r2SCAN gives the (100) surface of tetragonal CsO2 [I4/mmm] (11.2 Å film) (remark: doubtful: it includes the strain energy of another functional's geometry) a surface formation energy of 0.24 J m⁻². PBE predicts that substitutional P on the Se site in a sheet of Sb2SeTe2 (substituted fraction x = 1/7) has a unit-cell edge length a of 4.211 Å, a vertical distance between the top and bottom atoms of 7.339 Å, an average distance from the dopant site to its 3 nearest neighbors of 2.651 Å and a relative change in area per atom of -1.068 %. r2SCAN+D3(BJ)-ATM gives I substituting for Te (site 3 of 3) in La4S3Te3 [Cm] (1 in 9) (remark: doubtful: the moment doesn't fit the electron count, so bands are partly filled on this k-mesh) a total spin moment m_s of the cell of 0.722 μ_B and a highest spin moment of any atom of 0.024 μ_B. PBE gives the (001) surface plane of NaTmO2 [I41/amd] (slab thickness = 7.7 Å) a surface formation energy of 0.69 J m⁻². WC gives Si6C5Ge [Pmm2] a density of electronic states g(E) within roughly 0.4 eV on either side of the Fermi level of 0.079 states/eV per atom. PBEsol predicts that the (11-20) surface of PdPtSbI [P3m1] (4.2 Å film) (remark: doubtful: it includes the strain energy of another functional's geometry) has a surface formation energy of 0.43 J m⁻². AM05 gives the (001) surface plane of Ni3Al4 [C2/m] (slab thickness = 4.5 Å) a work function φ of 4.15 eV. PBE+rVV10L gives the (001) surface plane of beta-SbO2 (slab thickness = 9.2 Å) a computed bandgap energy of 0.00 eV. As measured, bulk SbO2 (Pna21) has a band gap of 3.26 eV (powder, UV-vis absorption at room temperature). PBE0@PBE predicts that a 2D sheet of Bi4SSe5 (remark: doubtful) has a CBM depth below vacuum of 4.52 eV. WC predicts that the (110) surface plane of BaGe5 [Imma] (slab thickness = 4.2 Å) has a density of electronic states g(E) within roughly 0.2 eV on either side of the Fermi level of 0.279 states/eV per atom. vdW-DF gives a neutral missing W atom in WMoTe4 [P-6m2] (pure-element reservoirs, 24-atom supercell) (remark: doubtful: it includes the strain energy of another functional's geometry) a defect formation enthalpy ΔH_f of 1.70 eV. r2SCAN gives substitutional C on the N site (next to 3 Hf and 3 Zr) in HfZrN2 [C2/m] (dopant: C, 25%) a density of electronic states g(E) within roughly 0.4 eV on either side of the Fermi level of 0.269 states/eV per atom.